First-principles data

formula & space group & system & measured & functional & remark & result \\
\hline
V₂CN & P3̄m1, no. 164 & magnetic moments reversed on every other (101̄0) plane & - & DFT-PBEsol & - & crystallographic density D_x 6.076 g/cm3; nearest-neighbor distance averaged over all atoms 2.066 Å \\
EuIn2As2 & P63/mmc & +2% uniaxial strain along [1-100] & - & DFT-r2SCAN & doubtful & electronic density of states near the Fermi level (within about 0.2 eV) 0.084 states/eV per atom; spin polarization P close to the Fermi level 90.29 % \\
ScZnInC2 & P-4m2 & - & - & MACE-MPA-0 (machine-learned potential) & - & stiffness matrix element C11 135.3 GPa; stiffness matrix element C12 81.73 GPa; stiffness matrix element C13 61.69 GPa; stiffness matrix element C33 186.6 GPa; stiffness matrix element C44 -81.92 GPa \\
scandium sesquioxide & R3̄c, no. 167 & - & Sc2O3 (Ia-3): band gap = 5.7 eV & DFT-HSE06 & - & calculated energy band gap 6.03 eV \\
PtNi₅ intermetallic & Cmmm, no. 65 & spin-restricted & - & DFT-PBE & doubtful: the average over energy may be far from the value at the Fermi level itself, and can even change the other way & electronic density of states near the Fermi level (within about 0.4 eV) 2.045 states/eV per atom \\
zinc tin trioxide & R32, no. 155 & - & - & rigid-ion Morse (force field) & without LO-TO splitting & top zone-centre optical mode 771 cm^-1 \\
strontium zirconium titanium oxide Sr₂ZrTiO₆ & Fm3̄m, no. 225 & - & - & DFT-PBE & - & ΔH_f -3.19 eV per atom \\
tetragonal lead(II) titanate & P4mm, no. 99 & +0.5% isotropic strain within the (001) plane & unstrained PbTiO3 (P4mm): volume = 12.62 Å³/atom (298 K, diffraction) & DFT-PBE & - & volume 14.0 A^3/atom \\
Heusler TaRu2Al & Fm-3m & - & - & DFT (LDA) & - & volume 14.1 A^3/atom \\
magnesium zinc oxide Mg₂Zn₃O₅ & Cm, no. 8 & uniaxially strained by +1.5% along [100], zero transverse strain & - & SevenNet-l3i5 (machine-learned potential) & - & strain energy E_s 1.810 meV atom⁻¹; axial stress under uniaxial loading (tensile positive) 3.104 GPa \\
In3GaTe4 & I422 & - & - & DFT-r2SCAN & - & calculated lowest direct band-gap energy E_dir 0.395 eV \\
SnSiO₄ & Cmmm, no. 65 & - & - & RPBE & - & calculated energy band gap 1.21 eV \\
Cd2SSe & P-4m2 & on the lattice of Hg2SSe & - & DFT-PBEsol & - & conduction-band effective mass 0.07 m_0 \\
tin dibromide & Pnma, no. 62 & -1.2% isotropic strain within the (001) plane & unstrained SnBr2 (Pnma): band gap = 3.4 eV (powder, 300 K, diffuse reflectance) & vdW-DF-C09 & - & calculated lowest direct band-gap energy E_dir 2.263 eV \\
lanthanum hafnium oxide La₄Hf₃O₁₂ & R3̄, no. 148 & - & - & MACE-MPA-0 (machine-learned potential) & - & wavenumber of the lowest-lying optical phonon at the Brillouin zone centre (negative if imaginary) 63.87 cm^-1 \\
chalcopyrite CuGaSe2 & I-42d & +1.5% biaxial strain in the (001) plane & unstrained CuGaSe2 (I-42d): highest zone-centre phonon = 257 cm⁻¹ (polarised infrared reflectivity) & r2SCAN+D4 & without LO-TO splitting & top zone-centre optical mode 243 cm^-1 \\